crystal & space group & system & functional & remark & result & experiment \\
\hline
Bi₂Sb₂SeTe₅ & Pm, no. 6 & - & PBE+D3(BJ) & - & volume 31.8 Å³/atom & - \\
Na3OBr & Pm-3m & Te substituting for Br, 1 in 8 & LDA (VWN) & - & net spin moment of the cell 1 μB; largest spin moment on one atom 0.180 μB & - \\
MoSSe & - & nanosheet & PBE & doubtful & electron affinity 3.70 eV & - \\
V2WMoS8 & Pmm2 & - & TPSS & doubtful: the average over energy may be far from the value at the Fermi level itself, and can even change the other way & density of states within about 0.4 eV of the Fermi level 0.449 states/eV per atom & - \\
Sb₂STe₂ & R3m, no. 160 & - & r2SCAN+D3(BJ) & doubtful: it includes the strain energy of another functional's geometry & formation energy -0.15 eV/atom & - \\
ScNbCS & R3m & B substituting for C, 25% B & PBEsol & - & lattice constant a 3.322 Å; lattice constant c 17.68 Å; mean distance from the doped site to its 6 nearest neighbours 2.277 Å; change in volume per atom 1.234 % & - \\
Pt₂HgSe₃ & P3̄m1, no. 164 & - & PBE & - & lattice constant a 7.509 Å; lattice constant c 5.478 Å & a = 7.348, c = 5.295 Å (powder X-ray diffraction) \\
InAl₂P₃ & P3m1, no. 156 & silicon-for-aluminum substitution (site 2 of 2), sublattice concentration 1/8 & LAK & doubtful: the moment doesn't fit the electron count, so bands are partly filled on this k-mesh & computed widest gap near the Fermi level 1.171 eV; computed gap between filled and empty levels 0.000 eV & - \\